face-centered cubic Pb; DFT (PBE); shear modulus (Hill average): 10.29 GPa; Young's modulus (Hill average): 28.42 GPa; elastic constant C11: 46.83 GPa; elastic constant C12: 35.98 GPa; elastic constant C44: 15.78 GPa; Poisson's ratio (Hill average): 0.380 [experimental value: shear modulus = 5.59 GPa (fcc), Young's modulus = 16 GPa (fcc, 298 K), C11 = 48.5 GPa (single crystal), C12 = 42 GPa (single crystal, 298 K), C44 = 14.4 GPa (single crystal, 293 K, ultrasonic), Poisson's ratio = 0.44 (fcc)]
YLuPt₂Sb₂ in P4̄m2; DFT (PBEsol); shear modulus (Hill average): 53.88 GPa; Young's modulus (Hill average): 139.5 GPa; highest zone-centre vibration of the computed cell: 204.5 cm⁻¹; energy of mixing from YPtSb and LuPtSb in the F-43m structure: 0.807 meV/atom; Poisson's ratio (Hill average): 0.295; longitudinal speed of sound in a polycrystal: 4.121 km/s
GeO₂ in I4₁/amd; DFT (PBEsol); shear modulus (Hill average): 89.78 GPa; Young's modulus (Hill average): 231.3 GPa; energy relative to the rutile structure: 72.21 meV/atom; Poisson's ratio (Hill average): 0.288; longitudinal speed of sound in a polycrystal: 7.403 km/s [experimental value: GeO2 (amorphous): shear modulus = 18 GPa; GeO2 (amorphous, vitreous): Young's modulus = 43.3 GPa (298 K), Poisson's ratio = 0.197 (298 K); GeO2 (rutile, P42/mnm): longitudinal speed of sound = 8.56 km/s (293 K, Hill average of single-crystal elastic constants, ultrasonic pulse)]
B1 LiCl; DFT (PBEsol); shear modulus (Hill average): 23.95 GPa; Young's modulus (Hill average): 58.66 GPa; elastic constant C11: 64.56 GPa; elastic constant C12: 20.94 GPa; elastic constant C44: 25.50 GPa; Poisson's ratio (Hill average): 0.225 [experimental value: shear modulus = 19.23 GPa (rock salt, 295 K, Hill average of single-crystal constants, ultrasonic pulse), Young's modulus = 47.97 GPa (NaCl structure, polycrystal, 298 K, Voigt-Reuss-Hill average of single-crystal constants, from single-crystal elastic constants), C11 = 49.27 GPa (single crystal, 295 K), C12 = 22.8 GPa (single crystal, 300 K), C44 = 24.6 GPa (NaCl structure, single crystal, 298 K, adiabatic, ultrasonic), Poisson's ratio = 0.245 (298 K)]
NbSiC2 in P3m1; MACE-MPA-0 (machine-learned potential); shear modulus (Hill average): 46.44 GPa; Young's modulus (Hill average): 125.1 GPa; elastic constant C11: 237.6 GPa; elastic constant C12: 103.3 GPa; elastic constant C13: 112.0 GPa; elastic constant C33: 141.5 GPa
ordered Ga₀.₅In₀.₅P in P3m1; PET-OMAD-S (machine-learned potential); shear modulus (Hill average): 34.48 GPa; Young's modulus (Hill average): 88.72 GPa; elastic constant C11: 114.4 GPa; elastic constant C12: 49.53 GPa; elastic constant C13: 37.16 GPa; elastic constant C33: 148.7 GPa
rock-salt NaH; DFT (PBE); shear modulus (Hill average): 19.37 GPa; Young's modulus (Hill average): 45.53 GPa; elastic constant C11: 44.14 GPa; elastic constant C12: 12.96 GPa; elastic constant C44: 22.40 GPa
Fe₃Ag in Pm3̄m; EAM (force field); shear modulus (Hill average): 42.30 GPa; Young's modulus (Hill average): 112.8 GPa; highest zone-centre vibration of the computed cell: 223.9 cm⁻¹; energy of mixing from Ag and Fe in the Fm-3m structure: 13.85 meV/atom; Poisson's ratio (Hill average): 0.333; longitudinal speed of sound in a polycrystal: 4.508 km/s
PtRuAgAl in F4̄3m; PET-OMat-S (machine-learned potential); shear modulus (Hill average): 44.56 GPa; Young's modulus (Hill average): 123.3 GPa; Poisson's ratio (Hill average): 0.384; longitudinal speed of sound in a polycrystal: 4.468 km/s; transverse speed of sound in a polycrystal: 1.942 km/s; elastic Debye temperature: 264.0 K
SrZnSbF in P4/nmm; PET-OMAD-S (machine-learned potential); shear modulus (Hill average): 18.72 GPa; Young's modulus (Hill average): 49.71 GPa; elastic constant C11: 97.41 GPa; elastic constant C12: 27.56 GPa; elastic constant C13: 39.02 GPa; elastic constant C33: 48.26 GPa
TaSbS₂ in P6̄m2; PET-OMat-S (machine-learned potential); shear modulus (Hill average): 26.47 GPa; Young's modulus (Hill average): 72.05 GPa; elastic constant C11: 151.9 GPa; elastic constant C12: 79.72 GPa; elastic constant C13: 30.47 GPa; elastic constant C33: 191.3 GPa
SrCaO2 in P4/mmm; DFT (PBEsol); shear modulus (Hill average): 67.63 GPa; Young's modulus (Hill average): 166.4 GPa; highest zone-centre vibration of the computed cell: 378.4 cm⁻¹; energy of mixing from SrO and CaO in the Fm-3m structure: 50.68 meV/atom; Poisson's ratio (Hill average): 0.230; longitudinal speed of sound in a polycrystal: 6.693 km/s